Computed values

| Crystal | Space group | Case | Method | Remark | Result | experiment |
|---|---|---|---|---|---|---|
| InGa2AlO6 | R3 | +3% uniaxial strain along [0001], other dimensions held | r2SCAN | - | calculated minimum vertical band gap 3.198 eV | - |
| FeNi3 | No. 65 | - | PW91 | - | formation energy 0.0 eV atom⁻¹ | - |
| Mg3Zn2O5 | R-3m | - | rigid-ion Morse (force field) | - | Voigt–Reuss–Hill shear modulus 105.4 GPa; isotropic Young's modulus in the Voigt–Reuss–Hill (VRH) scheme 263.8 GPa; elastic stiffness constant C11 320.4 GPa; elastic stiffness constant C12 107.8 GPa; elastic stiffness constant C13 101.8 GPa; elastic stiffness constant C33 326.6 GPa | - |
| MgO2Zn | No. 5 | - | PBEsol | - | formation energy -2.1 eV atom⁻¹ | - |
| cobalt phosphorus trisulfide | No. 12 | - | LDA | - | formation energy -0.4 eV atom⁻¹ | - |
| WMoS4 | - | sheet | PBEsol | - | calculated minimum vertical band gap 1.803 eV | - |
| AsGa6N5 | No. 157 | biaxially strained by +2.4% in the (0001) plane | GFN1-xTB (tight binding) | - | E_strained − E_unstrained 9.144 meV/atom; mean biaxial stress (tension positive) 4.088 GPa | - |
| antiperovskite AlLa3N | No. 221 | - | PBEsol | - | VRH Poisson's ratio 0.239; polycrystalline P-wave velocity 4.703 km/s; transverse sound velocity v_t of the polycrystalline aggregate 2.755 km/s; Debye temperature (elastic) 309.3 K | - |
| K2NbO6Ta | No. 123 | - | PBEsol | - | transverse sound velocity v_t of the polycrystalline aggregate 4.610 km/s; Debye temperature (elastic) 652.4 K | - |
| gray tin (tin) | - | - | r2SCAN | - | DOS within ~0.2 eV of E_F 0.030 states/eV per atom; Voigt–Reuss–Hill shear modulus 25.05 GPa; isotropic Young's modulus in the Voigt–Reuss–Hill (VRH) scheme 62.91 GPa; elastic stiffness constant C11 66.58 GPa; elastic stiffness constant C12 31.05 GPa; elastic stiffness constant C44 31.54 GPa | C11 = 69 GPa (semiconducting form), C12 = 29.3 GPa (gray tin, 300 K), C44 = 36.2 GPa (inelastic neutron scattering); Sn (tetragonal, I41/amd): shear modulus = 18 GPa (298 K); Sn (β (tetragonal), I41/amd): Young's modulus = 44 GPa |
| NbO7ScY2 | No. 8 | biaxially strained by +2.4% in the (010) plane, cell otherwise fixed | PBE | - | E_strained − E_unstrained 14.17 meV/atom; mean biaxial stress (tension positive) 5.887 GPa | - |
| Pb4SSe2Te | No. 6 | - | r²SCAN+rVV10 | doubtful | hole conductivity effective mass (directional harmonic mean) 0.178 m_0 | - |